At the PBE level, Cs5Ag2F8 (C2/m) shows a magnetic moment per atom of 0.1 μB/atom.

At the HSE06+D3 level, perite (BiClO2Pb) shows a theoretical Eg^dir of 3.00 eV, a crystallographic density Dx of 8.57 g/cm^3 and an energy relative to competing phases of -72 meV per atom. In the lab, BiClO2Pb (Cmcm) shows an optical gap of 2.45 eV (at an unstated temperature, by diffuse reflectance, on a powder) and a density of 8.16 g/cm³ (perite).